With DFT-r2SCAN, we obtain for TaWAs2 [Pmm2] (-3.6% biaxial strain in the (100) plane) (remark: without LO-TO splitting) a top optical phonon of 293 cm-1. Measurements on unstrained SiO2 (P3221) find a highest zone-centre phonon of 1157 cm⁻¹ (1.5 K, infrared reflectivity fit). Calculations on α-quartz SiO2 [P3221] (+2% uniaxial strain along [0001], other dimensions held) with DFT-PBEsol (remark: without LO-TO splitting) yield a top optical phonon of 1145 cm-1. Calculations on NiAs-type AlP (-0.5% isotropic strain within the (0001) plane) with PET-OMat-S (machine-learned potential) (remark: without LO-TO splitting) yield a top optical phonon of 392 cm-1. Calculations on SnGeS2 [P4/mmm] with DFT-PBE (remark: without LO-TO splitting) yield a top optical phonon of 153 cm-1. Experiment gives BaSe (Fm-3m) a highest zone-centre phonon of 100 cm⁻¹ (infrared reflection TO mode). With DFT-PBE, we obtain for rock-salt BaSe [Fm-3m] (remark: without LO-TO splitting) a top optical phonon of 99 cm-1. With DFT-PBEsol, we obtain for In3AlSbAs3 [P3m1] (remark: without LO-TO splitting) a top optical phonon of 298 cm-1. Calculations on IrCo2Ni [Pmm2] with PET-OMat-S (machine-learned potential) (remark: without LO-TO splitting) yield a top optical phonon of 261 cm-1. Calculations on InPtAgGa [F-43m] with MACE-MPA-0 (machine-learned potential) (remark: without LO-TO splitting) yield a top optical phonon of 141 cm-1. Calculations on MgCdSSe [P3m1] (uniaxial [11-20] strain of +3.6%, laterally clamped) with DFT-PBEsol (remark: without LO-TO splitting) yield a top optical phonon of 314 cm-1. Calculations on Mg5CuO6 (magnesium copper oxide) [C2/m] with SevenNet-0 (machine-learned potential) (remark: without LO-TO splitting) yield a top optical phonon of 595 cm-1. Calculations on LaH2Cl [P6/mmm] with PET-OMAD-S (machine-learned potential) (remark: without LO-TO splitting) yield a top optical phonon of 1045 cm-1. In experiments on unstrained CdCO3 (R-3c), the highest zone-centre phonon is 1393 cm⁻¹ (powder, Raman at ambient conditions). With DFT-PBEsol, we obtain for calcite-type CdCO3 (+4.5% isotropic strain within the (0001) plane) (remark: without LO-TO splitting) a top optical phonon of 1359 cm-1. With DFT-PBE, we obtain for AlIn2P2As [I-4m2] (remark: without LO-TO splitting) a top optical phonon of 387 cm-1. Calculations on Ti3VO8 (titanium vanadium oxide) [C222] with PET-OMat-S (machine-learned potential) (remark: without LO-TO splitting) yield a top optical phonon of 777 cm-1. Calculations on ZnAl [R-3m] (+1% biaxial strain in the (0001) plane) with DFT-PBE (remark: without LO-TO splitting) yield a top optical phonon of 272 cm-1. Calculations on intermetallic NiCuAl4 [Cmmm] with PET-OMat-S (machine-learned potential) (remark: without LO-TO splitting) yield a top optical phonon of 366 cm-1.